Computed values

MgInAlTe4 in I-4 / LDA / elastic Debye temperature: 190.7 K
Ti3Mo in Imma / PET-MAD-S 1.6 (machine-learned potential) (remark: doubtful: it relaxed to a cell whose proportions differ from the given one's by over 8%) / energy relative to the Immm structure: 98.75 meV/atom
Co2TiSi2 in I4/mmm / LAK (remark: doubtful: it includes the strain energy of another functional's geometry) / formation energy: -0.38 eV per atom
CrZn12 in Im-3 / r²SCAN (remark: not the ground state) / net magnetic moment: 0.27 μB per atom
PdNi2InSb in P3m1, +2% biaxial strain in the (0001) plane / r²SCAN / lattice constant a: 4.284 Å / lattice constant c: 5.287 Å / density: 9.098 g/cm³ / mean distance to the nearest neighbour: 2.556 Å / shortest distance from In to its first shell of neighbours: 2.612 Å / longest distance from In to its first shell of neighbours: 2.839 Å
SrPtO3 in P6_322 / GGA-PBEsol (remark: without LO-TO splitting) / highest zone-center phonon frequency: 624 cm⁻¹
Ti3Cu in Pm-3m, -1% biaxial strain in the (110) plane / GGA-PBEsol (remark: doubtful) / strain normal to the (110) plane: 1.451 %
NaLuTe2 in P63/mmc / MACE-MPA-0 (machine-learned potential) / elastic constant C44: 7.12 GPa / Poisson's ratio (Hill average): 0.277 / longitudinal speed of sound in a polycrystal: 2.770 km/s / transverse speed of sound in a polycrystal: 1.540 km/s / elastic Debye temperature: 161.2 K
Mo4AlGeC2 in P-6m2 / GGA-PBEsol (remark: without LO-TO splitting) / highest zone-center phonon frequency: 620 cm⁻¹
CaNb2In4 in I4/mmm / OFR2 / volume: 21.8 Å³ per atom
MoCo2Al in Fm-3m, spins up-up-down-down / GGA-PBEsol / density of states within about 0.4 eV of the Fermi level: 1.080 states/eV per atom / largest spin moment on one atom: 0.930 μB / energy relative to the parallel start: 31.57 meV per Co atom
SrNbNO2 in P4/mmm / GGA-PBEsol / volume: 13.1 Å³ per atom
β-tungsten monoboride / r²SCAN / theoretical band gap: 0.00 eV [experimental value: band gap = 0 eV (β, orthorhombic Bf CrB-type, metallic, no gap)]
Ti5Te4 in I4/m / r²SCAN / density of states within about 0.2 eV of the Fermi level: 0.686 states/eV per atom
β-lithium orthotantalate in C2/c, +2% uniaxial strain along [001] / r²SCAN / theoretical band gap: 5.08 eV [experimental value: unstrained Li3TaO4 (C2/c): smallest direct gap = 4.85 eV (diffuse reflectance)]
Rb2K2Mg2SnSi in Amm2, on the lattice of Rb2K2Cd2SnSi / vdW-DF-cx / theoretical smallest direct gap: 0.411 eV
C3Ge3Si2 in R3m / r²SCAN / formation energy: 0.98 eV per atom
PtPd2Ni4 in R3m, spins alternating (11-20) planes / GGA-PBEsol / volume: 12.5 Å³ per atom
TiZnIn2 in P4/mmm / SevenNet-l3i5 (machine-learned potential) / shear modulus (Hill average): 14.28 GPa / Young's modulus (Hill average): 40.18 GPa / elastic constant C11: 86.07 GPa / elastic constant C12: 60.77 GPa / elastic constant C13: 63.68 GPa / elastic constant C33: 102.3 GPa
AgIn2LaBi2 in P-3m1 / HSE06 (remark: doubtful: it includes the strain energy of another functional's geometry) / formation energy: -0.25 eV per atom
Pb4Se3Te, free-standing 2D crystal / HSE06 (remark: doubtful) / ionization potential: 4.58 eV
TaCuAl in Imma / MACE-MPA-0 (machine-learned potential) / lowest optical phonon at the zone centre (negative if imaginary): 94.98 cm⁻¹
Pb3SnS4 in C2/m, C2/m order with 46% unlike pairs / SOGGA / volume: 24.8 Å³ per atom
CaB4O7 in Cmcm, +3.6% biaxial strain in the (001) plane, other dimensions held / HSE06+BSE / refractive index at 589 nm with excitons: 1.784